Simulation summary

Compound & Symmetry & Case & Method & Result & experiment \\
\hline
zinc(II) oxide (ZnO) & F-43m & ε_[001] = +2%, uniaxial & DFT-PBEsol & G$_{Hill}$ 38.96 GPa; E$_{Hill}$ 107.3 GPa; total energy per atom referenced to zero strain 0.739 meV atom⁻¹; uniaxial tensile stress (negative in compression) 1.227 GPa; Hill-averaged Poisson ratio 0.377 & unstrained ZnO (P63mc): shear modulus 44.3 GPa, Young's modulus 116 GPa (ceramic, 298 K, 1.8% porosity), Poisson's ratio 0.345 (isotropic average of measured elastic constants) \\
villiaumite (sodium fluoride) & - & under an applied pressure of 4.5 GPa & mBJ & calculated bandgap energy 11.44 eV & NaF (Fm-3m) at ambient pressure: band gap 11.5 eV (approximate) \\